SrUO2(SeO3)2 (P-1): calculated and measured properties

Volume
- expt.: 16.19 Å³/atom (diffraction)
- calculated, r2SCAN: 16.49 Å³/atom
- calculated, HSE06+D3: 15.84 Å³/atom